Calculated properties

Calculations on monoclinic ordered Ba0.5Sr0.5TiO3 in #6 (+0.75% strain applied along the [010] axis) with PET-OMAD-S (machine-learned potential) yield an atomic volume of 12.3 Å^3/atom.

Calculations on Li2MnCr3O8 in P63mc with DFT (PBE) yield an atomic volume of 9.7 Å^3/atom.

Calculations on hexagonal TiIn2Bi2As in #187 with PBE+D3(BJ) (remark: not the ground state) yield a ρ_calc of 6.488 g cm⁻³, an average nearest-neighbor distance ⟨d_NN⟩ of 2.704 Å, a unit-cell parameter a of 4.537 Å, a unit-cell parameter c of 11.06 Å and a mean bond length between the Ti site and its 3 nearest neighbours of 2.620 Å.

Calculations on trigonal ordered MoS0.25Se1.75 in #156 (biaxially strained by -0.8% in the (0001) plane) with HSE06@PBE yield a theoretical E_g^dir of 1.690 eV.

With DFT (PBE), we obtain for trigonal ordered Mg0.5Zn0.5O in #156 (biaxially strained by +3% in the (0001) plane) an atomic volume of 12.5 Å^3/atom.

With r²SCAN+rVV10, we obtain for tetragonal SnCdO2 in #99 a theoretical E_g^dir of 1.225 eV.

Calculations on tetragonal Pb2SbNbO6 in #123 with WC yield a formation energy from the elements of -1.69 eV/atom.

Calculations on Co3Ni3P2As4 in Cm (+0.8% biaxial strain in the (010) plane) with DFT (PBEsol) yield a maximum first-shell As–neighbour separation r_max of 2.468 Å and a lattice strain perpendicular to the (010) planes of -0.818 %.

With PBE+U, we obtain for orthorhombic MnV3O6F2 in #38 an atomic volume of 10.9 Å^3/atom.

Calculations on a sheet of Ti2GeO2 with DFT (PBEsol) (remark: doubtful) yield a work function Φ of 5.29 eV.

With PET-OMAD-S (machine-learned potential), we obtain for tetragonal Ba2Bi in #139 (biaxially strained by +1% in the (001) plane) an energy difference ΔE with respect to the unstrained lattice of 1.051 meV per atom and a mean in-plane normal stress in the tension-positive convention of 0.387 GPa.

Calculations on InBAsSb in Pmm2 (+1% biaxial strain in the (001) plane, other dimensions held) with DFT (PBEsol) yield an average nearest-neighbor distance ⟨d_NN⟩ of 2.294 Å, a d_min(B–first shell) of 2.079 Å and a maximum first-shell B–neighbour separation r_max of 2.079 Å.

Calculations on cubic K2SiF6 (biaxially strained by +2% in the (001) plane) with B3LYP yield a theoretical E_g^dir of 9.425 eV. When unstrained K2SiF6 (Fm-3m) is measured, the optical gap is 9.6 eV (powder, 7.3 K, exciton peak in synchrotron VUV luminescence excitation spectrum).

Calculations on trigonal MoReS4 in #164 with PBE+D3(BJ) yield a unit-cell parameter a of 3.137 Å, a unit-cell parameter c of 23.90 Å, a ρ_calc of 6.691 g cm⁻³ and an average nearest-neighbor distance ⟨d_NN⟩ of 2.396 Å.

With PBE+D3, we obtain for a sheet of CdI2 (biaxial strain ε_∥ = -0.8%) an energy difference ΔE with respect to the unstrained lattice of 0.834 meV per atom and a mean in-plane 2D stress (positive = tensile) of -0.318 N/m.

Calculations on monoclinic BaNiC2O6 in #12 with DFT (r2SCAN) yield a net spin moment of 0.00 μB/atom.

With DFT (PBE), we obtain for a sheet of TiSSe a formation energy from the elements of -1.22 eV/atom.

Calculations on Sr3CaSe4 in Cmmm (-2.4% biaxial strain in the (001) plane) with DFT (PBE) yield an atomic volume of 29.1 Å^3/atom.

With DFT (PBE), we obtain for rhombohedral InBiFe2O6 in #146 (remark: doubtful) a hole effective mass m_h* harmonically averaged over directions of 1.674 mₑ.

Calculations on BaHg2As2 in I4/mmm with DFT (PBEsol) yield a softest optical mode frequency at q = 0 (negative if unstable) of 42.52 1/cm.

Calculations on tetragonal TaWO4 in #113 with DFT (PBEsol) yield a near-Fermi-level density of states (DOS, window half-width ≈ 0.4 eV) of 0.375 states/eV per atom.

With PBE+D3(BJ), we obtain for trigonal PtS2 in #164 an atomic volume of 17.3 Å^3/atom. In experiments on it, the volume is 18.26 Å³/atom (diffraction).

With DFT-LDA, we obtain for LiOH in P4/nmm (+1.5% uniaxial strain along [100], other dimensions held) a theoretical E_gap of 4.08 eV.

With DFT (PBE), we obtain for Pd4GeSi3 in R3 a ρ_calc of 8.076 g cm⁻³, an average nearest-neighbor distance ⟨d_NN⟩ of 2.571 Å, a unit-cell parameter a of 6.877 Å, a unit-cell parameter c of 8.775 Å and a mean bond length between the Pd site and its 13 nearest neighbours of 2.830 Å.

With HSEsol, we obtain for RbYCr2O6 in P4/mmm (-1.2% uniaxial strain along [100]) a net spin moment of 0.40 μB/atom.

With DFT (PBE), we obtain for monoclinic TaMoPt4Si6 in #6 (-1.6% strain applied along the [001] axis) a maximum first-shell Ta–neighbour separation r_max of 2.978 Å and a mean lateral strain ε_lat of 0.462 %.

With DFT (PBE), we obtain for monoclinic ordered In0.5GaAl0.5O3 in #8 (biaxially strained by +1.6% in the (001) plane) a m_e* of 0.25 mₑ.

With DFT (PBEsol), we obtain for tetragonal ordered CrSe0.5Te0.5 in #99 (uniaxially strained by +2.4% along [100], zero transverse strain) a near-Fermi-level density of states (DOS, window half-width ≈ 0.2 eV) of 0.751 states/eV per atom, an average Fermi velocity of 2.306 10⁵ m/s, a spin polarisation near the Fermi level of 63.63 % and a largest atomic spin magnetic moment of 0.401 μB.

Calculations on rhombohedral Zn2HfSiO6 in #146 with DFT (PBE) yield a hole effective mass m_h* harmonically averaged over directions of 2.940 mₑ.

With DFT-LDA, we obtain for a sheet of NbMoS4 (biaxial strain ε_∥ = -2%) a theoretical E_gap of 0.00 eV.

With DFT (PBEsol), we obtain for monoclinic PbSO3 in #11 (+1% strain applied along the [001] axis) a unit-cell parameter a of 4.472 Å, a b of 5.311 Å, a unit-cell parameter c of 6.366 Å, a ρ_calc of 6.569 g cm⁻³, an average nearest-neighbor distance ⟨d_NN⟩ of 1.749 Å and a d_min(S–first shell) of 1.539 Å. Experimentally, PbSO3 (P21/m) has a = 4.505, b = 5.333, c = 6.405 Å (X-ray diffraction, on the paper's own axes). Experimentally, unstrained PbSO3 (scotlandite, P21/m) has a density of 6.37 g/cm³.

With HSE06@PBE, we obtain for trigonal InAl5N6 in #157 a theoretical E_gap of 4.17 eV.